DFT results

GFN1-xTB (tight binding) gives hcp Ag in P6_3/mmc an atomic volume of 18.9 Å³/atom. As measured, Ag (P63/mmc) has a volume of 17.81 Å³/atom (diffraction).

PBE gives rock-salt InN in Fm-3m (pressure: 10 GPa) an atomic volume of 12.3 Å³/atom. Measurements on InN (P63mc) at ambient pressure find a volume of 15.39 Å³/atom (diffraction).

PBE+D3(BJ) gives ordered Hf0.5Ti0.5GeO4 in Pmm2 (+3% strain applied along the [010] axis) an atomic volume of 11.4 Å³/atom.

PBEsol gives Mo3RuSi8 in Cmmm (+1% strain applied along the [010] axis) an atomic volume of 15.0 Å³/atom.

MACE-MPA-0 (machine-learned potential) predicts that Ni3Pd in Cmmm (+1% strain applied along the [001] axis) has an atomic volume of 12.2 Å³/atom.

PBEsol gives KLaO6Sn2 in P4/mmm an atomic volume of 13.4 Å³/atom.

r2SCAN gives AuNaTe in P6_3/mmc (+1% strain applied along the [0001] axis) an atomic volume of 26.9 Å³/atom. Experiment gives unstrained AuNaTe (P63/mmc) a volume of 25.54 Å³/atom (diffraction).

r2SCAN+rVV10 predicts that NbSe2 in P6_3/mmc has an atomic volume of 22.2 Å³/atom. In the lab, it shows a volume of 21.44 Å³/atom (diffraction).

rev-vdW-DF2 gives MoNbPt6 in P-6m2 (+1% strain applied along the [0001] axis) an atomic volume of 15.6 Å³/atom.

MACE-MPA-0 (machine-learned potential) predicts that Mo3Fe3Al2C2 in P-4m2 (at 2 GPa) has an atomic volume of 12.2 Å³/atom.

PBE+D3(BJ) gives BiSbSeTe2 in Cm (-1.5% biaxial strain in the (001) plane) an atomic volume of 30.6 Å³/atom.

MACE-MPA-0 (machine-learned potential) gives ordered GaP0.5As0.5 in Pmc2_1 (+1.2% strain applied along the [010] axis) an atomic volume of 22.4 Å³/atom.

PBEsol predicts that Ge3Si2Sn in Imm2 (-0.5% strain applied along the [001] axis) has an atomic volume of 23.5 Å³/atom.

LDA gives C2HfTa in P4/mmm an atomic volume of 11.3 Å³/atom.

PBEsol predicts that Nb4TaN5 in P-6m2 (+2% uniaxial strain along [0001]) has an atomic volume of 10.8 Å³/atom.

PBEsol gives CoHfSi2V in I-4m2 an atomic volume of 14.1 Å³/atom.

PBEsol gives Mn2O3S3Y2 in P-4m2 an atomic volume of 15.6 Å³/atom.

PBEsol+SOC gives cubic BiLi3 in Fm-3m an atomic volume of 18.4 Å³/atom.

CHGNet 0.3.0 (machine-learned potential) gives HfO4Sn in Cmmm an atomic volume of 12.7 Å³/atom.

PBE+D3(BJ) predicts that ordered Ga0.5Sc0.5N in P-4m2 has an atomic volume of 12.9 Å³/atom.

r2SCAN gives AgAlMo3Nb3 in Pmm2 (+2.4% strain applied along the [010] axis) an atomic volume of 16.7 Å³/atom.

PET-OMAD-S (machine-learned potential) gives CrO9W2 in Cmmm an atomic volume of 14.3 Å³/atom.

PBE+D3(BJ) gives LiAg2Bi in Fm-3m an atomic volume of 19.6 Å³/atom.

PBE+U predicts that C4CrEu2 in Ibam has an atomic volume of 16.1 Å³/atom.